Calculated properties

NaPO₃ in R-3c, no. 167, -1.5% biaxial strain in the (0001) plane; DFT-r2SCAN; lattice constant a: 5.259 Å; lattice constant c: 16.34 Å; density: 2.596 g/cm³; mean distance to the nearest neighbour: 1.650 Å; shortest distance from P to its first shell of neighbours: 1.478 Å; longest distance from P to its first shell of neighbours: 1.478 Å; vs lab value: unstrained NaPO3 (phase not stated): density = 2.58 g/cm³
MoNb₃S₈ in Cm, no. 8, -1.2% biaxial strain in the (100) plane; PBE+D3(BJ); lattice constant a: 11.93 Å; lattice constant b: 3.225 Å; lattice constant c: 11.18 Å; density: 4.933 g/cm³; mean distance to the nearest neighbour: 2.428 Å; shortest distance from Nb to its first shell of neighbours: 2.407 Å
MgAl in R-3m, +1% uniaxial strain along [1-100]; DFT-PBEsol; lattice constant a: 3.057 Å; lattice constant c: 14.37 Å; density: 2.211 g/cm³; mean distance to the nearest neighbour: 2.968 Å; shortest distance from Mg to its first shell of neighbours: 2.968 Å; longest distance from Mg to its first shell of neighbours: 3.057 Å
In2GaAs3 in P3m1, P3m1 order with 33% unlike pairs; DFT-PBE; lattice constant a: 4.264 Å; lattice constant c: 21.12 Å; density: 5.234 g/cm³; mean distance to the nearest neighbour: 2.586 Å
CoLi₅OF₅ in Cmmm, no. 65; PBE+U; lattice constant a: 5.816 Å; lattice constant b: 24.97 Å; lattice constant c: 2.904 Å
beta-PbO₂; DFT-PBE; lattice constant a: 5.082 Å; lattice constant c: 3.448 Å; density: 8.919 g/cm³; mean distance to the nearest neighbour: 2.209 Å; vs lab value: a = 4.946, c = 3.379 Å (rutile), density = 9.38 g/cm³ (given as specific gravity)
AlIn₅N₆ in Cm, no. 8, +1.5% uniaxial strain along [100]; DFT-PBEsol; lattice constant a: 12.93 Å; lattice constant b: 3.443 Å; lattice constant c: 8.172 Å; density: 6.471 g/cm³; mean distance to the nearest neighbour: 2.067 Å; shortest distance from N to its first shell of neighbours: 1.898 Å
Al₆N₅P in Cm, no. 8; DFT-PBE; lattice constant a: 11.98 Å; lattice constant b: 3.240 Å; lattice constant c: 7.689 Å; density: 3.023 g/cm³; mean distance to the nearest neighbour: 1.941 Å; β of the conventional cell: 104.7 °
PtSnS₃Se, sheet, +6% uniaxial strain along a shortest lattice vector; DFT-PBE; lattice constant a: 3.905 Å; lattice constant b: 6.291 Å; mean distance to the nearest neighbour: 2.464 Å; height between the outermost atoms: 2.738 Å; shortest distance from Se to its first shell of neighbours: 2.545 Å; longest distance from Se to its first shell of neighbours: 2.703 Å
Sr3Fe2O5Br2 in I4/mmm, +1.5% biaxial strain in the (001) plane; PBE+D3(BJ) (remark: not the ground state); lattice constant a: 3.976 Å; lattice constant c: 25.07 Å; density: 5.149 g/cm³; mean distance to the nearest neighbour: 2.317 Å; shortest distance from Sr to its first shell of neighbours: 2.539 Å; longest distance from Sr to its first shell of neighbours: 2.870 Å; vs lab value: unstrained Sr3Fe2O5Br2 (I4/mmm): a = 3.955, c = 25.415 Å (diffraction)
AlScLa₂O₆ in Fm-3m, no. 225; DFT-PBEsol; lattice constant a: 7.782 Å; density: 6.282 g/cm³; mean distance to the nearest neighbour: 2.062 Å
Al₈NiCuMo₂ in P4/mmm, no. 123; DFT-PBEsol; lattice constant a: 6.104 Å; lattice constant c: 5.519 Å; density: 4.280 g/cm³; mean distance to the nearest neighbour: 2.540 Å; shortest distance from Al to its first shell of neighbours: 2.529 Å; longest distance from Al to its first shell of neighbours: 3.089 Å
Zr₂BiLiSe₆ in Pmm2, no. 25, at 1.5 GPa; DFT-PBEsol; lattice constant a: 5.094 Å; lattice constant b: 10.25 Å; lattice constant c: 5.263 Å; density: 5.271 g/cm³; mean distance to the nearest neighbour: 2.570 Å; shortest distance from Bi to its first shell of neighbours: 2.783 Å
Co₄Sr₃Sb₄ in Fmm2, no. 42; DFT-PBE; lattice constant a: 11.17 Å; lattice constant b: 11.20 Å; lattice constant c: 7.910 Å
GeBi2Te4, sheet; DFT-PBE; lattice constant a: 4.364 Å; mean distance to the nearest neighbour: 3.047 Å; height between the outermost atoms: 11.06 Å; shortest distance from Ge to its first shell of neighbours: 3.022 Å; longest distance from Ge to its first shell of neighbours: 3.022 Å
ordered BaZr₀.₅Ti₀.₅O₃ in Pmm2, no. 25; DFT-PBE; lattice constant a: 4.143 Å; lattice constant b: 8.186 Å; lattice constant c: 4.223 Å; density: 5.910 g/cm³; mean distance to the nearest neighbour: 2.154 Å
CoNi₂GeAl₂ in P4mm, no. 99, +2.4% uniaxial strain along [110]; DFT-PBE; lattice constant a: 2.943 Å; lattice constant c: 8.537 Å; density: 6.805 g/cm³; mean distance to the nearest neighbour: 2.488 Å; shortest distance from Ni to its first shell of neighbours: 2.492 Å; longest distance from Ni to its first shell of neighbours: 2.943 Å
Ti₄HfC₂N₃ in R3m, no. 160, -1% biaxial strain in the (0001) plane; DFT-r2SCAN; lattice constant a: 3.046 Å; lattice constant c: 37.66 Å; density: 7.175 g/cm³; mean distance to the nearest neighbour: 2.142 Å; shortest distance from Ti to its first shell of neighbours: 2.118 Å; longest distance from Ti to its first shell of neighbours: 2.180 Å
GeSi₂C₃ in P3m1, no. 156; rev-vdW-DF2; lattice constant a: 2.783 Å; lattice constant c: 10.40 Å; density: 3.924 g/cm³; mean distance to the nearest neighbour: 1.828 Å
TiZrHfN₃ in P3m1, no. 156, +2.25% biaxial strain in the (0001) plane; DFT-PBEsol; lattice constant a: 3.208 Å; lattice constant c: 7.499 Å; density: 8.937 g/cm³; mean distance to the nearest neighbour: 2.212 Å; shortest distance from Ti to its first shell of neighbours: 2.167 Å; longest distance from Ti to its first shell of neighbours: 2.215 Å
AlGa₂Sc₃N₆ in Cm, no. 8, at 4 GPa; DFT-r2SCAN; lattice constant a: 11.26 Å; lattice constant b: 3.354 Å; lattice constant c: 7.667 Å; density: 4.444 g/cm³; mean distance to the nearest neighbour: 1.958 Å; shortest distance from N to its first shell of neighbours: 1.839 Å
W2SeTe3, sheet, +0.75% uniaxial strain in its plane, at right angles to a shortest lattice vector; DFT-PBE; lattice constant a: 3.485 Å; lattice constant b: 6.083 Å; mean distance to the nearest neighbour: 2.646 Å; height between the outermost atoms: 3.695 Å; shortest distance from Se to its first shell of neighbours: 2.557 Å; longest distance from Se to its first shell of neighbours: 2.565 Å
TaWO4 in P-421m; DFT-r2SCAN; lattice constant a: 4.931 Å; lattice constant c: 5.691 Å; density: 10.29 g/cm³; mean distance to the nearest neighbour: 1.995 Å; shortest distance from O to its first shell of neighbours: 1.942 Å; longest distance from O to its first shell of neighbours: 2.106 Å
rutile SnO2 in P42/mnm, -2% biaxial strain in the (110) plane; DFT-r2SCAN; lattice constant a: 4.732 Å; lattice constant c: 3.137 Å; density: 7.130 g/cm³; mean distance to the nearest neighbour: 2.030 Å; shortest distance from Sn to its first shell of neighbours: 2.014 Å; longest distance from Sn to its first shell of neighbours: 2.066 Å; vs lab value: unstrained SnO2 (rutile type, P42/mnm): a = 4.72, c = 3.16 Å; unstrained SnO2 (tetragonal, P42/mnm): density = 7 g/cm³
NbTiCN in R3m, no. 160; DFT-PBE; lattice constant a: 3.087 Å; lattice constant c: 15.26 Å; density: 6.598 g/cm³; mean distance to the nearest neighbour: 2.165 Å
MoVNiO₇ in P-1, no. 2; PBE+U; lattice constant a: 5.583 Å; lattice constant b: 6.510 Å; lattice constant c: 8.384 Å
Zn₃As₂S₂Cl₈ in C2/m, no. 12; DFT-PBEsol; lattice constant a: 12.08 Å; lattice constant b: 7.184 Å; lattice constant c: 9.502 Å; density: 2.852 g/cm³; mean distance to the nearest neighbour: 2.335 Å; β of the conventional cell: 101.7 °
2H-WSe2 in P63/mmc, at 1.5 GPa; PBE+D3(BJ); lattice constant a: 3.264 Å; lattice constant c: 12.58 Å; density: 9.776 g/cm³; mean distance to the nearest neighbour: 2.530 Å; shortest distance from W to its first shell of neighbours: 2.530 Å; longest distance from W to its first shell of neighbours: 2.530 Å; vs lab value: WSe2 (2H hexagonal, P63/mmc) at ambient pressure: a = 3.282, c = 12.96 Å (quoted from earlier work); WSe2 (hexagonal, P63/mmc) at ambient pressure: density = 9 g/cm³
NbZrHfS₆ in P3m1, no. 156; PBE+D3(BJ); lattice constant a: 3.521 Å; lattice constant c: 17.17 Å; density: 4.999 g/cm³; mean distance to the nearest neighbour: 2.520 Å
Ta₃Ti₂C₅ in C2/m, no. 12; DFT-r2SCAN; lattice constant a: 9.871 Å; lattice constant b: 4.424 Å; lattice constant c: 6.979 Å; density: 10.76 g/cm³; mean distance to the nearest neighbour: 2.186 Å; β of the conventional cell: 135.0 °
CdPbTe₂ in C2/m, no. 12, -0.5% biaxial strain in the (001) plane; DFT-PBE; lattice constant a: 14.73 Å; lattice constant b: 4.463 Å; lattice constant c: 7.775 Å; density: 7.574 g/cm³; mean distance to the nearest neighbour: 3.111 Å; shortest distance from Cd to its first shell of neighbours: 3.056 Å
Mn2GaAlGe2 in P4mm; DFT-PBEsol; lattice constant a: 3.877 Å; lattice constant c: 5.793 Å; density: 6.710 g/cm³; mean distance to the nearest neighbour: 2.506 Å; shortest distance from Ge to its first shell of neighbours: 2.502 Å; longest distance from Ge to its first shell of neighbours: 2.744 Å